Simulation summary

NbTe2, sheet by PBE => DOS within ~0.2 eV of E_F 0.755 states/eV per atom, average in-plane Young's modulus of the sheet 54.60 N/m
face-centered cubic palladium by RPBE => DOS within ~0.2 eV of E_F 2.311 states/eV per atom, average Fermi velocity 2.643 10⁵ m/s, G_H 38.69 GPa, Young's modulus (Voigt–Reuss–Hill average) 106.8 GPa, elastic constant C11 176.8 GPa, elastic constant C12 133.4 GPa; vs experiment: shear modulus 48 GPa (polycrystal, 298 K), Young's modulus 124 GPa (fcc), C11 226 GPa (fcc, single crystal, 298 K), C12 176.1 GPa (fcc)
ReMgSrBaO6 (space group F-43m, cubic), -1.5% [001] uniaxial strain by PBE => DOS within ~0.2 eV of E_F 0.389 states/eV per atom, degree of spin polarisation around E_F 77.19 %, largest single-site spin moment (m_max) 0.722 Bohr magnetons, strain energy E_s 1.639 meV/atom, uniaxial stress (tension positive) -2.568 GPa
ordered Mo0.875W0.125 (space group Im-3m, cubic), -1% [001] uniaxial strain by r2SCAN+rVV10 (remark: doubtful) => DOS within ~0.2 eV of E_F 0.489 states/eV per atom
AlRuBi2O6 (space group R-3, rhombohedral) by PBEsol => DOS within ~0.2 eV of E_F 0.441 states/eV per atom, degree of spin polarisation around E_F -86.31 %, largest single-site spin moment (m_max) 0.718 Bohr magnetons
TlMg2Li (space group Fm-3m, cubic) by WC => DOS within ~0.2 eV of E_F 0.304 states/eV per atom, average Fermi velocity 7.412 10⁵ m/s
ordered Ta0.5Nb0.5CrAlC (space group P3m1, trigonal) by rSCAN => DOS within ~0.2 eV of E_F 0.474 states/eV per atom
Cu3MgS4 (space group P4mm, tetragonal), pressurized to 8 GPa by PBE => DOS within ~0.2 eV of E_F 0.328 states/eV per atom
ordered Zr0.5Ti0.5C (space group P4/mmm, tetragonal) by PBE => DOS within ~0.2 eV of E_F 0.155 states/eV per atom, average Fermi velocity 5.023 10⁵ m/s
Cu2Sc (space group I4/mmm, tetragonal), pressurized to 15 GPa by r²SCAN => DOS within ~0.2 eV of E_F 0.325 states/eV per atom, average Fermi velocity 5.601 10⁵ m/s
NbRuO4 (space group Cmmm, orthorhombic) by PBE => DOS within ~0.2 eV of E_F 0.566 states/eV per atom, degree of spin polarisation around E_F -44.78 %, largest single-site spin moment (m_max) 0.624 Bohr magnetons
CdPbTe2 (space group P-6m2, hexagonal), pressurized to 4.5 GPa by LDA => DOS within ~0.2 eV of E_F 0.451 states/eV per atom
In3Ag5Cu2 (space group Pm, monoclinic), -3% equibiaxial strain in (001) by PBE => DOS within ~0.2 eV of E_F 0.343 states/eV per atom, strain energy E_s 9.766 meV/atom, mean in-plane stress σ_∥ (positive = tensile) -2.766 GPa
TlGaOSe (space group Pmm2) by PBEsol => DOS within ~0.2 eV of E_F 0.192 states/eV per atom, average Fermi velocity 9.050 10⁵ m/s
HfSi (space group Fm-3m) by SCAN => DOS within ~0.2 eV of E_F 0.241 states/eV per atom, average Fermi velocity 4.703 10⁵ m/s
HfSi2C3 (space group P3m1, trigonal) by LDA => DOS within ~0.2 eV of E_F 0.302 states/eV per atom
Se (selenium) (space group Pbam, orthorhombic) by PBE+D4 => DOS within ~0.2 eV of E_F 0.494 states/eV per atom, energy per atom referenced to the P3121 structure 102.2 meV/atom
ordered Ni2Si0.5Ge0.5 (space group P-6m2, hexagonal) by PBEsol => DOS within ~0.2 eV of E_F 0.578 states/eV per atom
CrNbZrN3 (space group Imm2, orthorhombic), constrained to the TaNbCrN3 lattice by optB88-vdW => DOS within ~0.2 eV of E_F 0.465 states/eV per atom, degree of spin polarisation around E_F 12.54 %, largest single-site spin moment (m_max) 2.194 Bohr magnetons
Ir2B3 (space group C2/m, monoclinic), uniaxially strained by +1.5% along [001], zero transverse strain by r²SCAN => DOS within ~0.2 eV of E_F 0.303 states/eV per atom, strain energy E_s 2.137 meV/atom, uniaxial stress (tension positive) 4.454 GPa
FePt (space group Pm-3m, cubic), constrained to the NiFe lattice by LDA => DOS within ~0.2 eV of E_F 1.385 states/eV per atom, average Fermi velocity 3.969 10⁵ m/s, degree of spin polarisation around E_F -33.41 %, largest single-site spin moment (m_max) 1.857 Bohr magnetons; vs experiment: unstrained FePt (P4/mmm): ordered moment 2.8 μB (for Fe)
VTi4CN4 (space group R3m, rhombohedral), -0.75% equibiaxial strain in (0001) by LDA => DOS within ~0.2 eV of E_F 0.439 states/eV per atom, strain energy E_s 2.072 meV/atom, mean in-plane stress σ_∥ (positive = tensile) -4.853 GPa
TaS2 (tantalum disulfide), nanosheet by WC => DOS within ~0.2 eV of E_F 0.495 states/eV per atom
AlB2-type hafnium diboride by PW91 => DOS within ~0.2 eV of E_F 0.097 states/eV per atom
PtIn2 (space group Fm-3m) by optB88-vdW => DOS within ~0.2 eV of E_F 0.407 states/eV per atom, average Fermi velocity 10.70 10⁵ m/s
HfTiCrN3 (space group P3m1, trigonal) by PBEsol => DOS within ~0.2 eV of E_F 0.405 states/eV per atom, degree of spin polarisation around E_F 7.11 %, largest single-site spin moment (m_max) 1.875 Bohr magnetons
BC8 germanium, pressurized to 2.5 GPa by GFN1-xTB (tight binding) => DOS within ~0.2 eV of E_F 0.177 states/eV per atom, enthalpy relative to the R-3 phase -14.26 meV/atom
NiY (space group Pm-3m, cubic) by PBE => DOS within ~0.2 eV of E_F 0.665 states/eV per atom, average Fermi velocity 6.324 10⁵ m/s, energy per atom referenced to the Pnma structure 64.76 meV/atom
CsCl-type ZnLa (space group Pm-3m) by r2SCAN+SOC => DOS within ~0.2 eV of E_F 1.003 states/eV per atom, average Fermi velocity 4.066 10⁵ m/s
CuAuCo (space group P3m1, trigonal), pressurized to 2.5 GPa by PBEsol => DOS within ~0.2 eV of E_F 0.932 states/eV per atom, largest single-site spin moment (m_max) 1.691 Bohr magnetons
CoMo2 (space group Fm-3m, cubic), pressurized to 16 GPa by r²SCAN => DOS within ~0.2 eV of E_F 1.099 states/eV per atom
Nb2Hf3C5 (space group R-3m, rhombohedral) by PBE => DOS within ~0.2 eV of E_F 0.233 states/eV per atom